Calculated properties

With B3PW91, we obtain for Rb2TeS2 (Cmc21) a calculated band gap of 2.35 eV.
With RS-DDH, we obtain for Cl₆Cu₂Sn (No. 146) (-1.5% biaxial strain parallel to (0001)) a calculated band gap of 2.64 eV.
Calculations on AsGa₃P₂ (No. 31) with HISS yield a calculated band gap of 2.26 eV.
With PBEsol, we obtain for As₂CaSi (No. 122) a calculated band gap of 0.66 eV.
Calculations on Ga₂GeN₄Zn (No. 121) with GW (G0W0 from HSE06) yield a calculated band gap of 3.41 eV. Experimentally, Ga2GeN4Zn (alloy, P63mc) has a band gap of 3.02 eV.
With DD-PBE0, we obtain for GaLuTe₃ (No. 36) a calculated band gap of 0.98 eV.
With HSE12s, we obtain for TiAuNiAl (F-43m) a calculated band gap of 0.00 eV.
With HSE06, we obtain for FeIn3 (P42/mnm) (remark: doubtful: a missing or small moment may come from starting with too little spin, or none) a calculated band gap of 0.51 eV.
Calculations on LuNaPo₂ (No. 166) (under uniaxial strain of +1.6% in the [112̄0] direction) with DD-PBE0 yield a calculated band gap of 1.68 eV.
With BEEF-vdW, we obtain for Hf₂MoNi₂VZr₂ (No. 107) a calculated band gap of 0.00 eV.
Calculations on HLi₃Te (No. 221) with HSE06 yield a calculated band gap of 3.65 eV.
Calculations on Cd₇Se₃Te₄ (No. 160) (in the unit cell of Hg₇Se₃Te₄) with HISS yield a calculated band gap of 1.34 eV.
Calculations on CN₃Ti₃V (No. 160) with HSE06 yield a calculated band gap of 0.00 eV.
Calculations on Br₂Cl₂Cu₂Hg (No. 5) with Hartree-Fock yield a calculated band gap of 9.82 eV.
With rVV10, we obtain for Ca₂CoNiP₄Pd₂ (No. 21) a calculated band gap of 0.00 eV.
With PBE0, we obtain for AgAsSr₂ (No. 225) a calculated band gap of 0.75 eV.